AgInSiS4 (space group I-4)
functional: DFT-r2SCAN
incompressibility: 38 GPa

ScAg5 (space group P-62m, No. 189)
functional: DFT-r2SCAN
incompressibility: 99 GPa

LaMgPdGe2 (space group I-4m2, No. 119)
functional: DFT-r2SCAN
incompressibility: 90 GPa

Zr6CO (space group R32)
functional: DFT-r2SCAN
incompressibility: 130 GPa

CaSO4 (space group P6222)
functional: DFT-r2SCAN
incompressibility: 66 GPa
measured: CaSO4 (Cmcm): bulk modulus 54.9 GPa (295 K, Voigt-Reuss-Hill average of measured elastic constants)

Ti6CrCo5 (space group Cmmm, No. 65)
functional: DFT-r2SCAN
incompressibility: 161 GPa

TiNb6Pt (space group Amm2, No. 38)
functional: DFT-r2SCAN
incompressibility: 183 GPa

C2H5CdN3O5S (space group P-1, No. 2)
functional: r2SCAN+rVV10
incompressibility: 24 GPa

Y4BiTe3 (space group I4/mmm, No. 139)
functional: r2SCAN+rVV10
incompressibility: 67 GPa

Y4SiSbTe2 (space group P2/m, No. 10)
functional: r2SCAN+rVV10
incompressibility: 66 GPa

Sm2Ru3Sn5 (space group I-43m, No. 217)
functional: DFT-r2SCAN
incompressibility: 117 GPa

YMnB4 (space group Pbam, No. 55)
functional: DFT-r2SCAN
incompressibility: 192 GPa

Cu3CoSe4 (space group P-43m)
functional: DFT-r2SCAN
incompressibility: 37 GPa

ScFeP (space group P-62m, No. 189)
functional: DFT-r2SCAN
incompressibility: 129 GPa

C6H9GdO9 (space group P2_1, No. 4)
functional: r2SCAN+rVV10
incompressibility: 24 GPa

La7Mg (space group Fm-3m, No. 225)
functional: DFT-r2SCAN
incompressibility: 26 GPa

AgCuZrTe3 (space group C2/m, No. 12)
functional: r2SCAN+rVV10
incompressibility: 43 GPa

K3SbO4 (space group P2/c, No. 13)
functional: DFT-r2SCAN
incompressibility: 56 GPa

Ni3In7 (space group Im-3m, No. 229)
functional: DFT-r2SCAN
incompressibility: 88 GPa

AuSn (space group Fm-3m, No. 225)
functional: DFT-r2SCAN
incompressibility: 82 GPa

C22H22MnN8O6S2 (space group P-1, No. 2)
functional: r2SCAN+rVV10
incompressibility: 14 GPa

YSc2Au (space group Immm)
functional: DFT-r2SCAN
incompressibility: 67 GPa

Hf2CTe (space group R3m, No. 160)
functional: DFT-r2SCAN
incompressibility: 150 GPa

ErPt2 (space group Fd-3m)
functional: DFT-r2SCAN
incompressibility: 185 GPa

CdI2-type MgI2
functional: r2SCAN+rVV10
incompressibility: 18 GPa

Ca2LaBi5 (space group I4/mmm, No. 139)
functional: r2SCAN+rVV10
incompressibility: 51 GPa

Zr3Mn7Fe2 (space group R-3m, No. 166)
functional: DFT-r2SCAN
incompressibility: 90 GPa

Ba2GeSi (space group Amm2)
functional: DFT-r2SCAN
incompressibility: 34 GPa

Zn2SiAs3 (space group Imm2, No. 44)
functional: DFT-r2SCAN
incompressibility: 71 GPa

V2CrNi (space group P4/mmm, No. 123)
functional: DFT-r2SCAN
incompressibility: 164 GPa

Y2NiAl7 (space group I4_1md, No. 109)
functional: DFT-r2SCAN
incompressibility: 89 GPa

ScFeZn (space group Imma, No. 74)
functional: DFT-r2SCAN
incompressibility: 96 GPa